DFT results

At the PET-MAD-S 1.6 (machine-learned potential) level, RhPtAl₂ in #123 (biaxially strained by -2.25% in the (001) plane, cell otherwise fixed) shows a softest optical mode frequency at q = 0 (negative if unstable) of 110.1 1/cm.
At the SevenNet-0 (machine-learned potential) level, NiAs-type MoN in #194 (ε_biax = +1.5% in the (0001) plane) shows a cell volume per atom of 10 Å^3/atom. Experiment gives unstrained MoN (P63mc) a volume of 10.01 Å³/atom (diffraction).
According to DFT (PBEsol), TaNbVN₃ in #174 (ε_biax = +1% in the (112̄0) plane) has a lattice parameter a of 5.114 angstrom, a c of 2.841 angstrom, a crystal density of 9.547 g cm⁻³, a nearest-neighbor distance averaged over all atoms of 2.045 angstrom, a shortest V nearest-neighbour distance of 2.074 angstrom and a longest V–neighbour distance in the first coordination sphere of 2.086 angstrom.
According to DFT-LDA, γ-Si₃N₄ in #227 has a G_Hill of 268.2 GPa, a modulus of elasticity (Hill average) of 625.6 GPa, a stiffness matrix element C11 of 551.9 GPa, a stiffness matrix element C12 of 193.0 GPa and a stiffness matrix element C44 of 351.0 GPa. In the lab, it shows a shear modulus of 148 GPa (γ, spinel, nanoindentation) and a Young's modulus of 583.8 GPa (cubic spinel (gamma), ceramic, Brillouin scattering).
According to DFT-LDA, SnGeSe2 in Cm (remark: without LO-TO splitting) has a highest phonon wavenumber at q = 0 (without LO–TO splitting) of 167 1/cm.
According to DFT-LDA, VSnS₄ in #156 has a net magnetization of 0.2 μB/atom.
According to DFT (PBEsol), SiSn in Imm2 (+2% uniaxial strain along [100], other dimensions held) has a nearest-neighbor distance averaged over all atoms of 2.578 angstrom, a shortest Si nearest-neighbour distance of 2.475 angstrom and a longest Si–neighbour distance in the first coordination sphere of 2.618 angstrom.
At the rev-vdW-DF2 level, WMoS2Te2 in P3m1 (+1.6% uniaxial strain along [1-100]) shows an avg. transverse strain ε_T of -0.291 %.